LDA run on hexagonal HfZrN2 (space group P-6m2), ordered P-6m2 structure with 50% unlike-atom pairs (remark: doubtful: the k-mesh, or the interpolation on it, may be too coarse) finished: density of states within about 0.4 eV of the Fermi energy = 0.256 states/eV per atom
PBEsol run on Ti2NiAl5 (space group P2) finished: atomic volume = 15.0 A^3/atom
PBE+U run on cubic KBaTiBiO6 (space group F-43m), under 12 GPa pressure finished: electron effective mass = 0.36 m_e
r2SCAN run on tetragonal LiLaW2O8 (space group I-4), -3% (001) biaxial strain, out-of-plane dimension fixed finished: calculated bandgap = 4.41 eV
r2SCAN run on NiFe (space group Pm-3m) finished: magnetic moment per atom = 1.92 Bohr magnetons per atom; vs experiment: Fe0.5Ni0.5 (alloy, Fm-3m): saturation moment per atom = 1.56 μB (single crystal, 300 K, disordered, volume magnetization)
PBEsol run on CrTaNbC3 (space group Amm2), no spin finished: calculated bandgap = 0.00 eV
r²SCAN+D3(BJ)+SOC run on orthorhombic Ba2ZrTiO6 (space group Pmm2), under 3 GPa pressure finished: calculated smallest direct gap = 3.158 eV
PBE run on low quartz (SiO2) finished: shear modulus (VRH average) = 42.03 GPa, E_Hill = 89.56 GPa, speed of sound (shear waves, polycrystal) = 4.120 km/s, elastic-constant Debye temperature TD = 562.4 K; vs experiment: shear modulus = 44.3 GPa (295 K, Voigt-Reuss-Hill average of measured elastic constants), Young's modulus = 76 GPa (quartz, single crystal, whisker, along whisker axis), transverse speed of sound = 4.09 km/s (295 K, Voigt-Reuss-Hill average of measured elastic constants), Debye temperature = 572 K (alpha-quartz, single crystal, 298 K, from elastic constants)
rev-vdW-DF2 run on GaBNP (space group Pmm2), on the lattice of AlBNP finished: calculated bandgap = 0.00 eV
LAK run on RuGe (space group P63/mmc) finished: atomic volume = 19.3 A^3/atom
LDA run on trigonal W3VS7Se (space group P3m1) (remark: doubtful: it includes the strain energy of another functional's geometry) finished: E_form = -0.99 eV/atom
r2SCAN run on In2TeS (space group R-3m) finished: density of states within about 0.2 eV of the Fermi energy = 0.491 states/eV per atom, Fermi velocity averaged over the Fermi surface = 7.054 10⁵ m/s